Task: estimate the DFT (PBEsol) result for wolframite-type magnesium tungstate (space group P2/c) (+1.6% isotropic strain within the (100) plane).
Answer: lowest optical phonon at the zone centre (negative if imaginary) 95.89 cm⁻¹, mean electronic relative permittivity 4.432 and long-wavelength refractive index (mean over directions) 2.105
When unstrained MgWO4 (P2/c) is measured, the refractive index is 2.0478 (at 633 nm, middle principal value, prism coupler).

Q: What does DFT (PBE) give for WC-type vanadium nitride?
A: The lowest optical phonon at the zone centre (negative if imaginary) is 545.6 cm⁻¹.

Task: estimate the DFT-LDA result for TaSrO$_{2}$Se (space group P4/mmm).
Answer: lowest optical phonon at the zone centre (negative if imaginary) -121.0 cm⁻¹

Q: What does DFT (PBEsol) give for a sheet of SnSSe (+4.8% biaxial strain in its plane)?
A: The lowest optical phonon at the zone centre (negative if imaginary) is 128.5 cm⁻¹.

Q: What does DFT (PBEsol) give for pyrite-type magnesium ditelluride (under biaxial strain of +3% in the (111) plane, other dimensions fixed)?
A: The lowest optical phonon at the zone centre (negative if imaginary) is 52.37 cm⁻¹.

Q: What does DFT (r2SCAN) give for hexagonal-diamond germanium (space group P6$_{3}$/mmc)?
A: The lowest optical phonon at the zone centre (negative if imaginary) is 54.18 cm⁻¹.

Q: What does MACE-MPA-0 (machine-learned potential) give for Mo$_{2}$V$_{2}$Ge$_{3}$Si$_{5}$ (space group Amm2)?
A: The lowest optical phonon at the zone centre (negative if imaginary) is 105.5 cm⁻¹.

Q: What does DFT (r2SCAN) give for NiMo (space group P4/mmm) (under biaxial strain of +1.6% in the (001) plane, other dimensions fixed)?
A: The lowest optical phonon at the zone centre (negative if imaginary) is 170.8 cm⁻¹.

Q: What does GFN1-xTB (tight binding) give for Ge5Si (space group P3m1) (at 0.5 GPa)?
A: The lowest optical phonon at the zone centre (negative if imaginary) is 47.69 cm⁻¹.

Task: estimate the DFT-LDA result for a two-dimensional crystal of GeS (germanium monosulfide).
Answer: lowest optical phonon at the zone centre (negative if imaginary) 77.35 cm⁻¹

Task: estimate the DFT-LDA result for WGe2SiO8 (space group Cmm2).
Answer: lowest optical phonon at the zone centre (negative if imaginary) 165.4 cm⁻¹

Q: What does PET-MAD-S 1.6 (machine-learned potential) give for PbCuPF (space group P4/mmm)?
A: The lowest optical phonon at the zone centre (negative if imaginary) is -81.97 cm⁻¹.